DFT results

Compound  Symmetry  System  Theory  Remark  Result  experiment
Nb₃Sb₂  #166  -  PET-OMat-S (machine-learned potential)  -  average volume per atom 21.6 A^3/atom  -
CO₂  #62  initial structure: Pnma  SevenNet-l3i5+D3(BJ) (machine-learned potential)  doubtful: it relaxed to a cell whose proportions differ from the given one's by over 8%  average volume per atom 14.1 A^3/atom  CO2 (Pa-3): volume 14.82 Å³/atom (150 K, diffraction)
AuIn₂Sc₃  #123  -  MACE-MPA-0 (machine-learned potential)  -  GH 27.11 GPa; VRH Young's modulus 71.10 GPa; C11 96.48 GPa; C12 31.94 GPa; C13 59.54 GPa; C33 70.48 GPa  -
TaCu  Pm-3m  -  DFT (LDA)  doubtful  mean magnitude of the group velocity on the Fermi surface 3.800 10⁵ m/s  -
Hf3Nb2N5  C2/m  -  PET-OMAD-S (machine-learned potential)  -  average volume per atom 11.1 A^3/atom  -
CoIr₂W  #38  -  HSE12s  doubtful  average volume per atom 14.0 A^3/atom  -
CoFe₄Ni₂  #42  under biaxial strain of +3% in the (001) plane, other dimensions fixed  PET-OMat-S (machine-learned potential)  -  elastic strain energy 23.53 meV/atom; average in-plane normal stress (+ tensile, − compressive) 10.51 GPa  -
KRhS₂  #160  -  r²SCAN+rVV10  doubtful: it includes the strain energy of another functional's geometry  E_f -0.99 eV/atom  -